First-principles data

KTiOTe [Pmm2] by GGA-PBE -> density of states within about 0.2 eV of the Fermi level 0.595 states/eV per atom, mean Fermi velocity 1.878 10⁵ m/s, spin polarisation near the Fermi level 81.18 %, largest spin moment on one atom 0.904 μB
Nb2VN3 [Immm] by rSCAN -> density of states within about 0.2 eV of the Fermi level 0.426 states/eV per atom, spin polarisation near the Fermi level 28.06 %, largest spin moment on one atom 1.787 μB
AgGaSeS [I212121], (001)-plane biaxial strain: -3% by LDA -> volume 21.6 Å³/atom
Pb3SiGe4 [P3m1], +0.75% axial strain in the [1-100] direction by GGA-PBEsol -> density of states within about 0.2 eV of the Fermi level 0.155 states/eV per atom, energy relative to the unstrained cell 0.321 meV/atom, uniaxial stress, positive in tension 0.478 GPa
NaLi7O4 [Cm], under biaxial strain of +1% in the (010) plane, other dimensions fixed by SevenNet-l3i5+D3(BJ) (machine-learned potential) -> energy relative to the unstrained cell 0.883 meV/atom, mean in-plane stress, positive in tension 1.597 GPa
Pb2HfTiO6 [R3m] by HSE -> theoretical band gap 4.02 eV
Ba2MgS3 [P-6] by GGA-PBE -> electron effective mass 0.53 m_e
FeSi-type OsSi [P213] by revPBE -> theoretical band gap 0.52 eV [experimental value: band gap 0.34 eV (direct)]
Ba3SrTa2O9 [P-3m1], (11-20)-plane biaxial strain: +0.8% by GGA-PBEsol -> lattice constant a 5.936 Å, lattice constant c 7.682 Å, density 7.171 g/cm³, mean distance to the nearest neighbour 2.167 Å, shortest distance from Sr to its first shell of neighbours 2.382 Å, longest distance from Sr to its first shell of neighbours 2.400 Å [experimental value: unstrained Ba3SrTa2O9 (P-3m1): a = 5.95, c = 7.47 Å (powder)]
KBe2BO3Cl2 [R32] by HSE06@PBE -> theoretical band gap 7.04 eV
Zn3Bi2S2Cl8 [C2/m] by PET-OMAD-S+D3(BJ) (machine-learned potential) -> shear modulus (Hill average) 16.08 GPa, Young's modulus (Hill average) 42.45 GPa, Poisson's ratio (Hill average) 0.320
Nb5As6 [P63/mcm] by PET-OMat-S (machine-learned potential) -> formation energy -0.36 eV/atom
HfZr3O8 [C2/m], at 16 GPa by r²SCAN -> volume 10.3 Å³/atom
rutile GeO2, +1.5% uniaxial deformation along [001], cell otherwise fixed by LDA -> energy relative to the unstrained cell 3.412 meV/atom, uniaxial stress, positive in tension 7.915 GPa
NbMoTe3 [P21/m] by vdW-DF-cx -> density of states within about 0.2 eV of the Fermi level 0.552 states/eV per atom
Zn6S5Se [P3m1] by r²SCAN0 -> theoretical band gap 3.63 eV
Hg5SSe4 [I-4m2] by WC -> formation energy -0.27 eV/atom
alpha-Si3N4 by GGA-PBEsol -> lowest optical phonon at the zone centre (negative if imaginary) 190.9 cm⁻¹
Cs5LiS6 [Amm2] by GGA-PBE -> volume 40.9 Å³/atom
Ga2AlN3 [P3m1] by PET-OMAD-S+D3(BJ) (machine-learned potential) -> shear modulus (Hill average) 104.5 GPa, Young's modulus (Hill average) 265.6 GPa, elastic constant C11 363.9 GPa, elastic constant C12 124.0 GPa, elastic constant C13 92.56 GPa, elastic constant C33 392.2 GPa
ScSn2BiO6 [Imm2], (001)-plane biaxial strain: -4.5% by GGA-PBE -> volume 15.5 Å³/atom
Zn5Ga [P-6m2], -1.5% axial strain in the [1-100] direction by PET-MAD-S 1.6 (machine-learned potential) -> energy relative to the unstrained cell 0.565 meV/atom, uniaxial stress, positive in tension -0.819 GPa
AsI3 [R-3], +2% uniaxial deformation along [1-100], cell otherwise fixed by LAK -> electron effective mass 0.76 m_e
Sr2PbNbO6 [P4/mmm] by GGA-PBE -> volume 15.2 Å³/atom
La2BiScO6 [P4/mmm] by GGA-PBEsol (remark: doubtful) -> density of states within about 0.2 eV of the Fermi level 0.554 states/eV per atom
NbO [Pm-3m], -1% biaxial strain in the (001) plane by r²SCAN -> volume 12.3 Å³/atom [experimental value: unstrained NbO (Pm-3m): volume 12.44 Å³/atom (diffraction)]
NiPt [P-6m2] by LDA (remark: doubtful) -> mean Fermi velocity 2.340 10⁵ m/s
PtPdSi [F-43m], +1.5% axial strain in the [001] direction by LDA -> density of states within about 0.2 eV of the Fermi level 0.397 states/eV per atom, mean Fermi velocity 7.076 10⁵ m/s, energy relative to the unstrained cell -1.889 meV/atom, uniaxial stress, positive in tension -1.556 GPa
VPtSe4 [C2/m], (100)-plane biaxial strain: -1.2% by PBE+D3(BJ) -> magnetic moment 0.20 μB/atom
CsICl2 [R-3m], +3% shear strain between [0001] and [1-100] by WC -> theoretical band gap 2.15 eV
MgBi [P-6m2], +1% biaxial strain in the (0001) plane by RPBE -> density of states within about 0.2 eV of the Fermi level 0.524 states/eV per atom, mean Fermi velocity 10.00 10⁵ m/s
TlSe-type InGaSe2 [I4/mcm], (110)-plane biaxial strain: +1.5% by LDA -> volume 24.3 Å³/atom